formula	space group	system	theory	remark	result	measured
Mn3Co2PtRu2	Fmm2	-	DFT-PBEsol	not the ground state	D_calc 11.79 g/cm^3; average distance from each atom to its closest neighbor 2.499 Å; a-axis length 7.220 Å; b-axis length 7.400 Å; c lattice constant 7.167 Å; ⟨d⟩ from the Ru site to its 12 NNs 2.568 Å	-
Nb2MnIr2NiAl2	P-4m2	-	DFT-HSE06	-	formation energy per atom -0.53 eV per atom	-
Sr2UCu2S5	C2/m	-	PBEsol+SOC	-	magnetic moment 0.17 Bohr magnetons per atom	-
Ti4C3O	Cmmm	-	PBEsol+DMFT	-	computed bandgap energy 0.00 eV	-
ScTiFe2C	P4/mmm	-	DFT (LDA)	-	near-Fermi-level density of states (DOS, window half-width ≈ 0.2 eV) 1.298 states/eV per atom	-
C3H5Cl5NNb	Pna21	-	r2SCAN+rVV10	-	computed bandgap energy 2.76 eV	-
KNaBeGeCl6	R3	+1% (0001) biaxial strain	r2SCAN+D3(BJ)	-	computed bandgap energy 4.70 eV	-
KNiO6I	P312	uniaxial strain ε = +2.4% along [0001]	vdW-DF-C09	-	cell volume per atom 14.9 Å³ per atom	-
TaS2	R-3m	-	rev-vdW-DF2	-	near-Fermi-level density of states (DOS, window half-width ≈ 0.2 eV) 0.504 states/eV per atom; avg. Fermi velocity v_F 5.190 10⁵ m/s	-
KPdAu3C6N6	P312	-	DFT-r2SCAN	doubtful: a missing or small moment may come from starting with too little spin, or none	formation energy per atom 0.26 eV per atom	-
anatase TiO2	I41/amd	under +3.38% shear between [001] and [100]	DD-RSH-CAM	-	computed bandgap energy 4.60 eV	unstrained TiO2 (anatase, I41/amd): band gap 3.2 eV
Ti3Fe4Sn	P4/mmm	-	SevenNet-l3i5 (machine-learned potential)	-	Hill shear modulus 63.31 GPa; polycrystalline Young's modulus (Hill) 172.2 GPa; elastic modulus C11 317.2 GPa; elastic modulus C12 149.0 GPa; elastic modulus C13 156.8 GPa; elastic modulus C33 287.0 GPa	-
BaAlTe2F	P4/mmm	-	DFT-HSE06	-	near-Fermi-level density of states (DOS, window half-width ≈ 0.2 eV) 0.148 states/eV per atom	-
Ca3BeN2O	P4/mmm	-	TM	-	cell volume per atom 14.3 Å³ per atom	-
La2Ni2SnSiN2	P4mm	-	DFT-HSE06	-	cell volume per atom 16.5 Å³ per atom	-
Ni2Ti3O8	C2/m	-	DFT-r2SCAN	-	cell volume per atom 10.6 Å³ per atom	-
AlB2	P6/mmm	uniaxial strain ε = +1% along [1-100]	MS1	-	cell volume per atom 8.7 Å³ per atom	-
Pb2TiBiSe6	R-3	-	DFT-r2SCAN	-	a-axis length 7.324 Å; c lattice constant 18.45 Å; D_calc 6.654 g/cm^3; average distance from each atom to its closest neighbor 2.690 Å; shortest Ti–neighbor distance in the first coordination shell 2.563 Å; longest Ti bond length in the first coordination shell 2.563 Å	-
Zr6SiAs2	P-62m	-	DFT-PBEsol	-	cell volume per atom 19.3 Å³ per atom	-
C28H32CdO9	C2	-	DD-r2SCANH	-	computed bandgap energy 5.40 eV	-
Li2CdSiS2Se2	Cc	+1.5% biaxial strain in the (001) plane	DFT-PBEsol	-	computed bandgap energy 1.80 eV	-
Fe5RhNi2	I4/mmm	cell parameters taken from Fe5RhPt2	PBEsol+DMFT	-	computed bandgap energy 0.00 eV	-
Ag3Cu5	Cm	-	EAM (force field)	-	Hill shear modulus 28.22 GPa; polycrystalline Young's modulus (Hill) 78.16 GPa; ν (Hill average) 0.385; longitudinal acoustic velocity (polycrystalline average) 4.019 km/s; speed of sound (shear waves, polycrystal) 1.739 km/s; elastic Debye temperature θ_D 241.2 K	-
C13H10N4O5	C2	-	DFT (LDA)	doubtful	effective mass of electrons 3.57 m₀	-